DFT results

compound	symmetry	case	experiment	functional	remark	result
SrCaPd2Ga4Si2	C2	-	-	r²SCAN	-	volume 18.8 Å³/atom
SrCu₂GeS₄	P3₂21	neutral interstitial hydrogen (Hᵢ), simulation box of 24 atoms	-	PBEsol	doubtful	net spin moment of the cell 0.150 μB; largest spin moment on one atom 0.026 μB
Ti₂RuZn	P4/mmm	neutral titanium-on-ruthenium antisite (TiRu), simulation box of 32 atoms	-	WC	-	density of states within about 0.4 eV of the Fermi level 0.732 states/eV per atom
C49 HfSi₂	Cmcm	gallium dopant on a silicon site (GaSi) (next to 6 Hf and 2 Si), 12.5% Ga-doped	-	r²SCAN+D3(BJ)	-	density of states within about 0.4 eV of the Fermi level 0.164 states/eV per atom
AgAu₃Sb	C2/c	-	-	vdW-DF-cx	-	theoretical band gap 0.00 eV
Sc₂In₃GaN₆	C2/m	neutral gallium-on-indium antisite (GaIn) (site 1 of 2), pure-element reservoirs, 36-atom supercell	-	HSE06	doubtful: it includes the strain energy of another functional's geometry	formation energy -0.50 eV
RhCu₅(1 1 0) surface	P4/mmm	t_film = 7.3 Å	-	vdW-DF-cx	-	theoretical band gap 0.00 eV
Ta₂WAu	Ama2	-	-	HSE12	doubtful: it includes the strain energy of another functional's geometry	energy of mixing from W3Au and Ta3Au in the Pm-3n structure -0.401 meV/atom
HfTi₂NbN₄	P4mm	carbon dopant on a nitrogen site (CN) (next to 1 Hf, 4 Nb and 1 Ti), 1 out of 16	-	r²SCAN+SOC	doubtful: it includes the strain energy of another functional's geometry	substitution energy 0.89 eV
Ag₃TeSe₄	Pmn2₁	-	-	PBEsol	without LO-TO splitting	highest zone-center phonon 173 cm-1
ZrMnGe	Pnma	(010) surface, 3.7 Å film	-	r²SCAN	doubtful: it includes the strain energy of another functional's geometry	surface energy 1.79 J/m2
WC-type RuB	-	-	-	PBEsol	-	density of states within about 0.4 eV of the Fermi level 0.301 states/eV per atom
Al2SSe2	I41md	Cl substituting for S, 1 in 6	-	MACE-MPA-0 (machine-learned potential)	-	substitution energy -0.02 eV
MoAs₂	Cmc2₁	-	-	WC	-	density of states within about 0.2 eV of the Fermi level 0.205 states/eV per atom
Ba₂HfZrF₁₂	C222	-	-	vdW-DF-cx	doubtful: it relaxed to a cell whose proportions differ from the given one's by over 8%	hole mass (harmonic mean over directions) 3.663 m_e; energy of mixing from BaZrF6 and BaHfF6 in the Cmme structure 0.093 meV/atom
chalcopyrite ZnSnP2	I-42d	-	band gap = 1.68 eV	M06-2X	-	theoretical widest gap near the Fermi level 3.982 eV; theoretical gap between filled and empty levels 3.982 eV
FeAl₅	I4/mcm	neutral aluminum vacancy (VAl) (2-fold site), simulation box of 24 atoms	-	r²SCAN+rVV10	-	density of states within about 0.4 eV of the Fermi level 0.445 states/eV per atom; spin polarisation near the Fermi level -19.95 %; net spin moment of the cell 5.072 μB; largest spin moment on one atom 1.636 μB
CdSiSb₂	-	(110)-oriented slab, ca. 9 Å thick, in the ordered crystal's own setting, outermost Sb sites occupied by Bi	-	PBEsol	-	theoretical band gap 0.16 eV
NpPt	Cmcm	-	-	LDA	-	density of states within about 0.2 eV of the Fermi level 3.721 states/eV per atom; mean Fermi velocity 1.048 10⁵ m/s; spin polarisation near the Fermi level 83.28 %; largest spin moment on one atom 3.255 μB
La₃FeC₃(1 0 0) surface	Cmcm	t_film = 8.6 Å	-	r²SCAN	-	density of states within about 0.2 eV of the Fermi level 0.402 states/eV per atom; spin polarisation near the Fermi level 58.47 %; largest spin moment on one atom 1.512 μB
Ti₃Zn₂N(0 0 1) surface	P4₁32	t_film = 10.1 Å	-	HISS	doubtful: it includes the strain energy of another functional's geometry	surface energy 2.19 J/m2
Pd₃Te₄(10-11) surface	R-3m	t_film = 3.5 Å	-	r²SCAN	-	mean distance to the nearest neighbour 2.578 Å; distance between the film's outermost nuclei 1.630 Å; shortest distance between two atoms 2.543 Å
MgAgCu2	I4/mmm	(100) surface, 5.8 Å film	-	PBEsol	-	density of states within about 0.2 eV of the Fermi level 0.354 states/eV per atom
ScFe₆Ge₄	R-3m	aluminum dopant on a germanium site (AlGe) (10-fold site), 1 out of 16	-	PBEsol	not the ground state	density of states within about 0.4 eV of the Fermi level 0.975 states/eV per atom; spin polarisation near the Fermi level -38.89 %; net spin moment of the cell 39.85 μB; largest spin moment on one atom 1.806 μB
LaScPd2Ga2	P-3m1	(10-10) surface, 11.5 Å film	-	r²SCAN	-	work function 4.33 eV
α-Zn₃V₂O₈	-	-	band gap = 2.96 eV (powder, UV-vis absorption edge with integrating sphere)	DD-r²SCANH	-	theoretical widest gap near the Fermi level 5.070 eV; theoretical gap between filled and empty levels 5.070 eV
CsMgInAs₂(0 1 0) surface	C2/m	t_film = 6.6 Å	-	r²SCAN	-	mean distance to the nearest neighbour 2.796 Å; distance between the film's outermost nuclei 5.042 Å; shortest distance between two atoms 2.517 Å
Hf₃ZrO₈	C2/m	-	-	PBEsol	-	theoretical widest gap near the Fermi level 3.741 eV; theoretical gap between filled and empty levels 3.741 eV
FrNa2AsS4	I-42m	(100) surface, 7.2 Å film	-	r²SCAN+D3(BJ)	-	electron affinity 3.16 eV
Ru₅Pt₇	Cm	-	-	r²SCAN	-	density of states within about 0.4 eV of the Fermi level 0.991 states/eV per atom
AgCuIn2Bi2	F222	(110) surface, 7.2 Å film	-	r²SCAN+SOC	-	work function 4.11 eV
AlB2-type TiB₂	P6/mmm	lead dopant on a titanium site (PbTi), 1 out of 8	-	WC	doubtful: it includes the strain energy of another functional's geometry	substitution energy 9.71 eV